YBi2O4Cl [P4/mmm, No. 123] (+2.25% biaxial strain in the (110) plane) was studied in PBE0@PBE, where its calculated Eg equals 3.1 eV. In experiments on unstrained YBi2O4Cl (P4/mmm), the band gap is 2.5 eV (powder, diffuse reflectance).
Within PET-OMat-S (machine-learned potential), ordered In0.5Ga0.5N [P3m1, No. 156] is found to have a lowest zone-center optical phonon frequency (negative if imaginary) of 111.3 cm⁻¹.
fluoroperovskite cesium calcium fluoride (+1% biaxial strain in the (001) plane) was studied in DFT (LDA), where its elastic strain energy equals 1.550 meV/atom and its mean in-plane normal stress in the tension-positive convention equals 1.394 GPa.
Within RPBE, a two-dimensional (2D) nanosheet of SnMoSe4 (+2.4% uniaxial strain in its plane, at right angles to a shortest lattice vector) is found to have a calculated Eg of 0.0 eV.